First-principles data

BaSrMnWO6 [F-43m], under an applied pressure of 16 GPa
functional: r²SCAN
maximum local spin moment: 1.542 μ_B

MnFeBr6 [R3], +1.2% biaxial strain in the (0001) plane
functional: rev-vdW-DF2
maximum local spin moment: 3.586 μ_B
strain energy: 1.166 meV atom⁻¹
⟨σ∥⟩ (tension positive): 0.599 GPa

CoF2 [P42/mnm]
functional: PBE+U
maximum local spin moment: 2.697 μ_B
measured: ordered moment 2.57 μB (rutile, powder, for Co, neutron diffraction)

HCrO2 [Cmcm]
functional: PBE+U
maximum local spin moment: 2.903 μ_B

beta-FeSO4
functional: B3LYP
maximum local spin moment: 3.679 μ_B
measured: FeSO4 (orthorhombic, Cmcm): ordered moment 4.1 μB (for Fe, 4.2 K)

Ba2TiVS6 [P-3m1], (0001)-plane biaxial strain: +2%
functional: GGA-PBE
maximum local spin moment: 0.097 μ_B
strain energy: 5.205 meV atom⁻¹
⟨σ∥⟩ (tension positive): 1.857 GPa

LiCoF4 [P21/c], +1% uniaxial strain along [010]
functional: GGA-PBE
maximum local spin moment: 3.017 μ_B
strain energy: 0.049 meV atom⁻¹
longitudinal stress in uniaxial tension (+) or compression (−): 0.479 GPa
measured: LiCoF4 (P21/c): ordered moment 3.62 μB (for Co, at 2 K, by neutron diffraction, on a powder)

FeZnSSe [Cm], (001)-plane biaxial strain: +2.4%
functional: GGA-PBE
maximum local spin moment: 3.173 μ_B
strain energy: 8.225 meV atom⁻¹
⟨σ∥⟩ (tension positive): 2.690 GPa

MnCl2 [C2/m], +3% shear strain between [010] and [100]
functional: r²SCAN
maximum local spin moment: 4.413 μ_B

EuGaO3 [C2/m], +1.6% uniaxial deformation along [100], cell otherwise fixed
functional: HSE
maximum local spin moment: 5.910 μ_B

Hf2TiVO8 [P2/m], under +4.5% shear between [001] and [010]
functional: WC
maximum local spin moment: 0.979 μ_B

ReSeTe [P-3m1]
functional: HSE03
maximum local spin moment: 0.893 μ_B

K2NiVF7 [Imma]
functional: r²SCAN
maximum local spin moment: 1.870 μ_B

Dy2Hf2O7 pyrochlore, uniaxial strain ∥ [110]: +1%
functional: GGA-PBEsol
maximum local spin moment: 4.816 μ_B
longitudinal stress in uniaxial tension (+) or compression (−): 2.159 GPa

Mn2AsPS6, sheet, +1.5% biaxial strain in its plane
functional: HSE
maximum local spin moment: 4.258 μ_B

Mn3TeO6 [R-3], uniaxial strain ∥ [11-20]: +0.5%
functional: GGA-PBEsol
maximum local spin moment: 4.431 μ_B
strain energy: 0.093 meV atom⁻¹
longitudinal stress in uniaxial tension (+) or compression (−): 0.577 GPa